DFT results

formula & symmetry & case & observed & theory & remark & calculated band-gap energy [eV] \\
\hline
tin(II) selenide (SnSe) & P2$_{1}$/m, monoclinic & atomically thin sheet, 4 ML & SnSe (alpha phase monolayer, staggered black-phosphorus type, Pnma): band gap 2.12 eV (monolayer, film, 4.2 K, scanning tunneling spectroscopy) & LDA & doubtful: the cells may differ in a second way, such as a distortion that only some of them made, so their differences needn't come from the stated change & 0.43 \\